Simulation summary

DFT (r2SCAN) predicts that Cd2SSe (space group I212121) (-2% (001) biaxial strain) has a cell length a of 5.890 angstrom, a b of 5.891 angstrom, a c-axis length of 24.71 angstrom, a density ρ of 5.203 g/cm³, an avg. NN distance rNN of 2.567 angstrom and a minimum distance from S to its nearest neighbors of 2.543 angstrom.
rev-vdW-DF2 predicts that SnCdS2 (space group P4mm) (P = 1 GPa) has a cell length a of 4.998 angstrom, a c-axis length of 3.738 angstrom, a density ρ of 5.250 g/cm³, an avg. NN distance rNN of 2.642 angstrom, a minimum distance from Cd to its nearest neighbors of 2.587 angstrom and a d_max from Cd to its first coordination shell of 2.587 angstrom.
DFT (PBE) predicts that FeTaP2 (space group Pnma) has a cell length a of 5.347 angstrom, a b of 3.384 angstrom and a c-axis length of 12.11 angstrom.
DFT (r2SCAN) predicts that Ag3In3Bi2 (space group Pm) has a cell length a of 5.667 angstrom, a b of 4.553 angstrom, a c-axis length of 7.908 angstrom, a density ρ of 9.076 g/cm³, an avg. NN distance rNN of 2.914 angstrom and a ∠(a, c) of the conventional cell of 103.1 °.
DFT (PBEsol) gives AuInTe2 (space group P3m1) a cell length a of 4.542 angstrom, a c-axis length of 7.356 angstrom, a density ρ of 7.165 g/cm³ and an avg. NN distance rNN of 2.749 angstrom.
PBE+D3(BJ) predicts that WMoS2Se2 (space group P3m1) has a cell length a of 3.214 angstrom, a c-axis length of 24.87 angstrom, a density ρ of 7.493 g/cm³, an avg. NN distance rNN of 2.448 angstrom, a minimum distance from Mo to its nearest neighbors of 2.405 angstrom and a d_max from Mo to its first coordination shell of 2.523 angstrom.
PBE+D3(BJ) gives ZnNSe3 (space group C2/m) (P = 1.5 GPa) a cell length a of 5.868 angstrom, a b of 10.13 angstrom, a c-axis length of 6.670 angstrom, a density ρ of 5.598 g/cm³, an avg. NN distance rNN of 2.021 angstrom and a minimum distance from Zn to its nearest neighbors of 2.602 angstrom.
r2SCAN+D3(BJ) gives PbSiAs2 (space group R3m) a cell length a of 3.887 angstrom, a c-axis length of 26.49 angstrom, a density ρ of 5.535 g/cm³, an avg. NN distance rNN of 2.442 angstrom, a minimum distance from As to its nearest neighbors of 2.299 angstrom and a d_max from As to its first coordination shell of 2.459 angstrom.
DFT (PBE) gives HfVP (space group Pnma) a cell length a of 6.590 angstrom, a b of 3.479 angstrom and a c-axis length of 7.853 angstrom.
DFT (r2SCAN) gives KScTi2O6 (space group Pmm2) a cell length a of 3.445 angstrom, a b of 7.504 angstrom, a c-axis length of 4.826 angstrom, a density ρ of 3.671 g/cm³ and an avg. NN distance rNN of 1.953 angstrom.
DFT (PBE) gives ScCu2InO4 (space group P2/m) (-1% (001) biaxial strain) a cell length a of 5.689 angstrom, a b of 3.270 angstrom, a c-axis length of 6.112 angstrom, a density ρ of 5.378 g/cm³, an avg. NN distance rNN of 1.928 angstrom and a minimum distance from In to its nearest neighbors of 2.189 angstrom.
DFT (PBEsol) predicts that TiMoGeSi3 (space group C2) (-1.5% (001) biaxial strain) has a cell length a of 4.638 angstrom, a b of 8.165 angstrom, a c-axis length of 4.898 angstrom, a density ρ of 6.105 g/cm³, an avg. NN distance rNN of 2.528 angstrom and a minimum distance from Ge to its nearest neighbors of 2.520 angstrom.
DFT (PBE) predicts that CdZn3S2Se2 (space group Cmm2) (+0.8% (100) biaxial strain) has a cell length a of 7.993 angstrom, a b of 8.149 angstrom, a c-axis length of 5.747 angstrom, a density ρ of 4.708 g/cm³, an avg. NN distance rNN of 2.439 angstrom and a minimum distance from Zn to its nearest neighbors of 2.396 angstrom.
DFT (PBEsol) gives ZnGaAlO4 (space group Imma) (+1.2% (001) biaxial strain) a cell length a of 5.844 angstrom, a b of 5.919 angstrom, a c-axis length of 8.132 angstrom, a density ρ of 5.338 g/cm³, an avg. NN distance rNN of 1.940 angstrom and a minimum distance from Ga to its nearest neighbors of 1.990 angstrom.
PBE+D3(BJ) gives CdI2-type MgBr2 (space group P-3m1) a cell length a of 3.814 angstrom, a c-axis length of 6.263 angstrom, a density ρ of 3.875 g/cm³, an avg. NN distance rNN of 2.670 angstrom, a minimum distance from Br to its nearest neighbors of 2.670 angstrom and a d_max from Br to its first coordination shell of 2.670 angstrom. Measurements on it find a = 3.82 Å (CdI2 type) and a density of 3.72 g/cm³ (trigonal).
DFT-LDA predicts that TaPbSe2 (space group P-6m2) (-3% uniaxial strain along [11-20]) has a cell length a of 3.394 angstrom, a c-axis length of 9.316 angstrom, a density ρ of 9.953 g/cm³, an avg. NN distance rNN of 2.661 angstrom, a minimum distance from Ta to its nearest neighbors of 2.552 angstrom and a d_max from Ta to its first coordination shell of 2.575 angstrom. When unstrained TaPbSe2 (P-6m2) is measured, a = 3.44, c = 9.35 Å (diffraction).
DFT (PBEsol) predicts that CdZnTe2 (space group R3m) has a cell length a of 4.421 angstrom, a c-axis length of 21.80 angstrom, a density ρ of 5.846 g/cm³, an avg. NN distance rNN of 2.670 angstrom, a minimum distance from Zn to its nearest neighbors of 2.622 angstrom and a d_max from Zn to its first coordination shell of 2.674 angstrom.
DFT (PBE) gives ZrCo6Ge6 (space group P6/mmm) a cell length a of 5.068 angstrom, a c-axis length of 7.778 angstrom, a density ρ of 8.451 g/cm³, an avg. NN distance rNN of 2.458 angstrom, a minimum distance from Ge to its nearest neighbors of 2.432 angstrom and a d_max from Ge to its first coordination shell of 2.644 angstrom. Experimentally, it has a = 5.061, c = 7.808 Å (single crystal, X-ray diffraction) and a density of 8.45 g/cm³.
PBE+D3(BJ) gives SiSe2 (space group Ibam) a cell length a of 5.858 angstrom, a b of 9.462 angstrom, a c-axis length of 5.838 angstrom, a density ρ of 3.818 g/cm³, an avg. NN distance rNN of 2.297 angstrom and a minimum distance from Si to its nearest neighbors of 2.297 angstrom. In the lab, it shows a = 5.76, b = 6.03, c = 9.76 Å (diffraction, on the paper's own axes) and a density of 3.65 g/cm³.
DFT (PBEsol) predicts that cubic Rb3Bi has a cell length a of 8.914 angstrom, a density ρ of 4.364 g/cm³ and an avg. NN distance rNN of 3.860 angstrom. In experiments on it, a = 8.98 Å (BiF3 type, phase stable above 503 K) and the density is 4.27 g/cm³ (cubic, X-ray density).
DFT (PBE) predicts that Ge2STe (space group P4/mmm) (P = 6 GPa) has a cell length a of 3.944 angstrom, a c-axis length of 5.583 angstrom, a density ρ of 5.829 g/cm³, an avg. NN distance rNN of 2.789 angstrom, a minimum distance from Te to its nearest neighbors of 2.789 angstrom and a d_max from Te to its first coordination shell of 2.792 angstrom.
DFT (PBEsol) gives GeTiO4 (space group P-4m2) a cell length a of 3.298 angstrom, a c-axis length of 5.353 angstrom, a density ρ of 5.261 g/cm³ and an avg. NN distance rNN of 1.853 angstrom.
DFT (PBE) predicts that MnZnTe2 (space group Cm) (-0.75% (010) biaxial strain) has a cell length a of 7.465 angstrom, a b of 4.432 angstrom, a c-axis length of 7.610 angstrom, a density ρ of 5.241 g/cm³, an avg. NN distance rNN of 2.666 angstrom and a minimum distance from Zn to its nearest neighbors of 2.661 angstrom.
DFT (PBEsol) gives ScInN2 (space group Pmm2) (+1.5% biaxial strain in the (001) plane) a cell length a of 3.286 angstrom, a b of 4.655 angstrom, a c-axis length of 9.543 angstrom, a density ρ of 6.409 g/cm³, an avg. NN distance rNN of 2.262 angstrom and a minimum distance from N to its nearest neighbors of 2.211 angstrom.